Crystal  Symmetry  System  Theory  Remark  Result  experimental value
scandium oxide ScO  P63/mmc, no. 194  -  DFT (r2SCAN)  -  300 K lattice-scattering resistivity in the basal plane 63.01 uOhm cm; phonon-limited resistivity along the c axis at 300 K 14.52 uOhm cm; λ_ep 0.480; electron mean free path at 300 K 4.767 nm  -
InAlPAs  P3m1  -  DFT (r2SCAN)  -  calculated E_gap 1.70 eV  -
B2La2NiPdRh4  I4/mmm, no. 139  -  DFT-PBEsol  without LO-TO splitting  ω_max(Γ) 602 cm-1  -
Ba2CoO2Se2Zn  P3m1, no. 156  -  DFT-PBEsol  not the ground state  C44 29.32 GPa; maximum spin magnetic moment on a single atom 2.155 μ_B; ν_H 0.306; polycrystalline longitudinal elastic wave velocity v_l 4.081 km s⁻¹; polycrystalline shear wave velocity 2.159 km s⁻¹; Debye temperature from elastic constants 257.4 K  -
B4NPSb2  R3m, no. 160  -  DFT-PBEsol  -  lowest zone-center optical phonon frequency (negative if imaginary) -200.7 cm-1  -
AlIn2PSb2  I-4m2, no. 119  -  DFT-PBEsol  -  bulk elastic modulus 53 GPa  -
Al2SiSnSr  P3m1, no. 156  -  DFT-PBEsol  -  C33 83.83 GPa; C44 14.99 GPa; direction-averaged Drude plasma frequency 2.606 eV; intraband plasma frequency ω_p (E ∥ ab) 3.036 eV; bare c-axis plasma frequency ω_p,c 1.388 eV; orientationally averaged ρλ figure of merit 41.66 10⁻¹⁶ Ω m²  -
YPt3Ga4 intermetallic  P4/mmm, no. 123  -  DFT-PBEsol  -  bulk elastic modulus 134 GPa  -
LaYPtZn intermetallic  Amm2, no. 38  -  optPBE-vdW  -  cell volume per atom 24.9 Å³ per atom  -
GeNi3Pd3Si2  P-6, no. 174  -  DFT (r2SCAN)  -  cell volume per atom 12.8 Å³ per atom  -
Ni2GeO4  Fd-3m  +1% biaxial strain in the (001) plane  r2SCAN+rVV10  -  cell volume per atom 9.9 Å³ per atom  -
ytterbium palladium silicide YbPd2Si2  I4/mmm, no. 139  -  hybrid DFT (HSE06)  -  cell volume per atom 17.3 Å³ per atom  -
Al5NP4  I-4, no. 82  -  DFT (r2SCAN)  without LO-TO splitting  ω_max(Γ) 590 cm-1  -
NaSbTe2  R-3m, no. 166  -  PBEsol+D3(BJ)  -  calculated minimum direct band gap 1.005 eV  NaSbTe2 (alloy, Fm-3m): band gap = 0.47 eV
B2GeNb4Sn  P-6m2, no. 187  -  HSEsol  -  cell volume per atom 15.2 Å³ per atom  -
C2Hf2In2Ti3V  Fmmm, no. 69  -  hybrid DFT (HSE06)  -  calculated E_gap 0.00 eV  -
As2In6N3P  P31m, no. 157  at 4 GPa  BLYP  -  density of states within about 0.4 eV of the Fermi energy 0.139 states/eV per atom  -
TiTaCr4 intermetallic  F-43m, no. 216  +2% biaxial strain in the (110) plane  HSE03+SOC  -  density of states within about 0.2 eV of the Fermi energy 0.458 states/eV per atom; strain-induced change in total energy 11.07 meV atom⁻¹; mean in-plane stress (negative in compression) 6.599 GPa  -
Al2AsBi3In2  P3m1, no. 156  -  hybrid DFT (HSE06)  doubtful: it includes the strain energy of another functional's geometry  formation energy per atom -0.11 eV/atom  -
W5Ru3 intermetallic  P-4m2, no. 115  -  PET-MAD-S 1.6 (machine-learned potential)  -  C44 70.20 GPa; ν_H 0.341; polycrystalline longitudinal elastic wave velocity v_l 5.072 km s⁻¹; polycrystalline shear wave velocity 2.494 km s⁻¹; Debye temperature from elastic constants 337.2 K  -
zinc-blende CdS  F-43m  -  DFT (r2SCAN)  -  highest zone-center phonon frequency of the computed cell 286.3 cm-1  -
MoRh2Cu  Pmmm  -  r2SCAN+SOC  -  cell volume per atom 13.6 Å³ per atom  -
La2Cu2GeSi  P4mm  -  r2SCAN+SOC  -  density of states within about 0.2 eV of the Fermi energy 0.450 states/eV per atom  -
AuBaNaSeTe  P2, no. 3  -2.4% uniaxial strain along [010], other dimensions held  M05-2X  -  calculated minimum direct band gap 5.410 eV  -